Simulation summary

## rhombohedral AsSn$_2$Te (space group R3m)
HSE06 hybrid DFT results
remark: doubtful: it includes the strain energy of another functional's geometry
ΔE$_f$: -0.08 eV atom⁻¹

## MnRhCl6 (space group C2), sheet, 1 layer
rev-vdW-DF2 results
EA: 6.18 eV

## tetragonal ordered Mg$_{0.5}$Zn$_{0.5}$Sc (space group P4mm)
HSE06 hybrid DFT results
D(E) averaged from about 0.4 eV below to about 0.4 eV above E$_F$: 0.642 states/eV per atom

## orthorhombic Ni$_2$Si$_2$Zr (space group Fmmm)
SG4 results
V/N: 13.4 Å^3/atom
measured: Ni2Si2Zr (I4/mmm): volume = 13.61 Å³/atom (diffraction)

## Hf5Sn4 (space group P63/mcm), Bi substituting for Sn (8-fold site), 1 in 16
DFT-LDA results
D(E) averaged from about 0.4 eV below to about 0.4 eV above E$_F$: 0.516 states/eV per atom

## Pd6In2SnSb (space group Pmm2)
r2SCAN meta-GGA results
mass density: 9.748 g/cc
average nearest-neighbor distance ⟨d$_{NN}$⟩: 2.677 Å
unit-cell parameter a: 4.430 Å
b lattice parameter: 5.567 Å
c-axis length: 7.658 Å
avg. distance from Pd to its 11 NNs: 2.857 Å

## trigonal ordered ZrSnS$_{3.5}$Se$_{0.5}$ (space group P3m1)
rSCAN results
computed largest spacing between adjacent energy levels near the Fermi level: 1.011 eV
computed HOMO-LUMO gap: 1.011 eV

## orthorhombic NbRh$_5$Zr$_6$ (space group Immm)
PET-OMat-S (machine-learned potential) results
lowest optical phonon frequency at Γ (imaginary shown as negative): 85.43 cm⁻¹

## cubic MoNb$_2$Ti(110) surface (space group Fm$\bar{3}$m), d$_{slab}$ = 4.5 Å
HSE06 hybrid DFT results
D(E) averaged from about 0.2 eV below to about 0.2 eV above E$_F$: 1.059 states/eV per atom

## trigonal PtS$_3$SnTe (space group P3m1)
revTPSS results
remark: doubtful
D(E) averaged from about 0.4 eV below to about 0.4 eV above E$_F$: 0.260 states/eV per atom

## rhombohedral AsBiSe$_3$ (space group R3m), atomically thin sheet, 2-layer stack
HSE06 hybrid DFT results
computed E$_g$: 0.95 eV

## hexagonal In$_3$Te$_3$Y$_{10}$ (space group P$\bar{6}$2m), neutral In on the Y site (next to 2 In, 3 Te and 10 Y), supercell size: 32 atoms
r2SCAN meta-GGA results
average outward movement of the atoms coordinating the defect site: 0.010 Å
largest displacement of a host atom: 0.253 Å